With HSE, we obtain for Re substituting for Cu in CuBC4N4 in P-43m (1 in 4) a calculated widest gap near the Fermi level of 1.092 eV, a calculated gap between filled and empty levels of 0.291 eV, a net spin moment of the cell of 2 μB and a largest spin moment on one atom of 0.969 μB.

In the lab, LaCuO3 (P4/mmm) shows a volume of 11.59 Å³/atom (diffraction). Calculations on LaCuO3 in Ama2 with MACE-MPA-0 (machine-learned potential) yield a volume of 14.3 Å³/atom.

With GGA-PBEsol, we obtain for a Ga_As× center in chalcopyrite GaAlAs2 in I-42d (40-atom cell) (remark: doubtful) a net spin moment of the cell of 0.142 μB and a largest spin moment on one atom of 0.018 μB.

With GGA-PBEsol, we obtain for a neutral Ne interstitial in Ba3Ca in P4/mmm (32-atom cell, Ca-rich) a defect formation energy of 1.08 eV.

Calculations on a (1 1 0)-oriented Y5CuTe4 surface in I4/m (20.1 Å film) with r2SCAN+SOC (remark: doubtful: it includes the strain energy of another functional's geometry) yield a surface energy of 0.57 J/m2.

With r²SCAN, we obtain for a P_As center in CaTaAs2 in R-3m (1 in 14) a substitution energy of -0.38 eV.

With GGA-PBEsol, we obtain for a V_Sr× center (5-fold site) in Sr3OsO6 in P-1 (30-atom cell) (remark: doubtful: the cell, or its vacuum, may be too small for this result) a density of states within about 0.4 eV of the Fermi level of 0.482 states/eV per atom.

Calculations on a B_P× center (site 1 of 6) in AlB7P6As2 in P3m1 (48-atom cell) with r²SCAN yield a density of states within about 0.4 eV of the Fermi level of 0.067 states/eV per atom.

Calculations on VRuRh4 in P2/m with MACE-MPA-0 (machine-learned potential) yield a bulk modulus of 267 GPa.

With GGA-PBEsol, we obtain for a Sn_Sb center in RaCa2Sb2 in P-3m1 (1 in 12) a net spin moment of the cell of 1 μB and a largest spin moment on one atom of 0.322 μB.

Calculations on Ge4RuP4 in P1 with PBEsol+DMFT yield a largest lasting moment of a d shell in the paramagnet of 0.000 μB and a largest instantaneous moment of a d shell of 1.355 μB.

With HSE, we obtain for a (0 1 0)-oriented SnTaNbO6 surface in Cm (3.8 Å film) a mean distance to the nearest neighbour of 1.853 Å, a distance between the film's outermost nuclei of 3.329 Å and a shortest distance between two atoms of 1.783 Å.

With r²SCAN, we obtain for a Ta_Al× center (next to 6 Al and 6 Ta) in ZrTa3Al2C2 in P3m1 (32-atom cell) a mean outward shift of the defect site's first shell of neighbours of 0.022 Å and a largest shift of a host atom of 0.066 Å.

Calculations on a (1 0 0)-oriented Hf4NbC5 surface in I4/m (7.2 Å film) with GGA-PBEsol yield a work function of 3.42 eV.

With HSE, we obtain for a V_Ba× center in BaSrPdAg in F-43m (32-atom cell) a density of states within about 0.4 eV of the Fermi level of 0.397 states/eV per atom.

With r2SCAN+rVV10+SOC, we obtain for a (11-20)-oriented Pb2SnSTe2 surface in P3m1 (6.6 Å film) a calculated band gap of 0.54 eV.

Calculations on a (110)-cut slab of Nb5Pd4As4 (about 7 Å thick, with Pt for the outermost Pd) with r²SCAN yield a work function of 4.51 eV.

Calculations on a (1 1 0)-oriented RhSn4 surface in Ccce (8.3 Å film) with HSE yield a calculated band gap of 0.00 eV.

Calculations on the (1 1 0) facet of KO (potassium peroxide) in Cmce (9.6 Å film) with GGA-PBEsol yield an ionization energy of 2.33 eV.

When bulk IrGe (B13, MnP type, Pnma) is measured, the band gap is 0 eV (a metal, no gap). Calculations on the (110) surface of IrGe in Pnma (6.0 Å film) with HSE yield a calculated band gap of 0.00 eV.

As measured, Mn3Si (Heusler type, Fm-3m) has an ordered moment of 0.2 μB (for Mn, Mn II site, approximate). Calculations on Mn3Si (trimanganese silicide) in R-3m with GGA-PBEsol yield an elastic constant C44 of 159.4 GPa, a largest spin moment on one atom of 1.603 μB, a Poisson's ratio (Hill average) of 0.351, a longitudinal speed of sound in a polycrystal of 6.878 km/s, a transverse speed of sound in a polycrystal of 3.296 km/s and an elastic Debye temperature of 495.1 K.

With MS0, we obtain for a (0 0 1)-oriented PdAu2Al6 surface in Immm (12.6 Å film) a density of states within about 0.2 eV of the Fermi level of 0.385 states/eV per atom.

Calculations on an In_Ti center in Rb2TiBr6 (rubidium hexabromotitanate(IV)) in Fm-3m (1 in 4) with DD-RSH-CAM (remark: doubtful) yield a net spin moment of the cell of 1 μB.

With HSE, we obtain for Mn2CoS6 in C2/m a calculated band gap of 0.00 eV.

Calculations on a (0 0 1)-oriented Au4Cu4Ge surface in I4/mmm (7.5 Å film) with r²SCAN (remark: doubtful) yield a work function of 4.86 eV.

Calculations on Zn substituting for Hg in stannite Cu2HgSiTe4 in I-42m (1 in 5) with GGA-PBEsol yield a substitution energy of -0.40 eV.

Calculations on Zr3N in R-3c with MACE-MPA-0 (machine-learned potential) yield an elastic constant C44 of 60.04 GPa, a Poisson's ratio (Hill average) of 0.319, a longitudinal speed of sound in a polycrystal of 5.646 km/s, a transverse speed of sound in a polycrystal of 2.913 km/s and an elastic Debye temperature of 369.1 K.

Calculations on a (110)-cut slab of VPt3Zn2 (about 8 Å thick ({110} on the underlying tetragonal axes), with Ni for the outermost Pt) with GGA-PBEsol yield a mean distance to the nearest neighbour of 2.506 Å, a height between the outermost atoms of 5.819 Å and a distance from a replaced site to the nearest atom of the rest of the film of 2.442 Å.

Calculations on Ni substituting for Cu (12-fold site) in Hf3Cu4Si2 in P-62m (1 in 12) with r²SCAN yield a substitution energy of -0.48 eV.

Calculations on an Y_Sr center in Sr3Ni4Cu4 in I-42m (1 in 9) with r2SCAN+rVV10 (remark: doubtful: the average over energy may be far from the value at the Fermi level itself, and can even change the other way) yield a density of states within about 0.4 eV of the Fermi level of 0.420 states/eV per atom.

With GGA-PBEsol, we obtain for a (0 1 0)-oriented HgZn2SSe2 surface in Cm (4.0 Å film) a surface energy of 0.28 J/m2.

Calculations on a V_Pt× center (next to 2 S, 2 Se and 2 Te) in Pt5S4Se3Te3 in P1 (30-atom cell) with r2SCAN+D3(BJ)-ATM+SOC (remark: doubtful: the cell, or its vacuum, may be too small for this result) yield a density of states within about 0.4 eV of the Fermi level of 0.212 states/eV per atom.